Computed values

* strontium niobium oxynitride (SrNbO2N) (Ima2, No. 46): r²SCANh calculated least direct gap 1.41 eV, calculated band gap with spin-orbit coupling 1.40 eV, density 5.76 g/cm³, energy above competing phases 14 meV/atom [measured: SrNbO2N (perovskite, I4/mcm): band gap = 1.8 eV (powder, UV-vis diffuse reflectance spectroscopy)]